We ran r²SCAN+rVV10 on CsGaTe2 (space group I4/mcm, No. 140) and found that its atomic volume is 36.5 A^3/atom. Measurements on CsGaTe2 (C2/c) find a volume of 38.40 Å³/atom (diffraction).
When PtRe2 (space group Cmcm, No. 63) is calculated with r²SCAN, the atomic volume is 14.7 A^3/atom.
We ran r²SCAN on FeHfRu2 (space group Fm-3m, No. 225) and found that its atomic volume is 15.0 A^3/atom.
When As2H4KNa (space group C2/c, No. 15) is calculated with r²SCAN+rVV10, the atomic volume is 18.1 A^3/atom.
When O2PdRa (space group Cmcm, No. 63) is calculated with r²SCAN, the atomic volume is 20.3 A^3/atom.
We ran r²SCAN on BeH2Rh2 (space group P4/mmm, No. 123) and found that its atomic volume is 8.3 A^3/atom.
We ran r²SCAN on AlRh2Zn (space group Fm-3m, No. 225) and found that its atomic volume is 13.2 A^3/atom.
We ran r²SCAN on As2O8SbTl (space group P-3, No. 147) and found that its atomic volume is 15.7 A^3/atom.
We ran r²SCAN+rVV10 on H5Lu2 (space group R-3m, No. 166) and found that its atomic volume is 8.7 A^3/atom.
We ran r²SCAN on Cu4PdTi (space group F-43m, No. 216) and found that its atomic volume is 12.7 A^3/atom.
We ran r²SCAN on NaPPb (space group P63mc, No. 186) and found that its atomic volume is 27.2 A^3/atom.
When Heusler InLuPt2 is calculated with PBEsol, the atomic volume is 18.2 A^3/atom.
We ran r²SCAN+rVV10 on LiPH2 (space group P-421m) and found that its atomic volume is 13.4 A^3/atom.
When Ge4As2Te7 (space group R-3m) is calculated with r²SCAN+rVV10, the atomic volume is 27.1 A^3/atom.
We ran r²SCAN on Na3Ti2ReO9 (space group P21/c) (no spin) and found that its atomic volume is 10.9 A^3/atom.
We ran PBEsol on CCl2Nb2Sn (space group P-3m1, No. 164) and found that its atomic volume is 19.2 A^3/atom.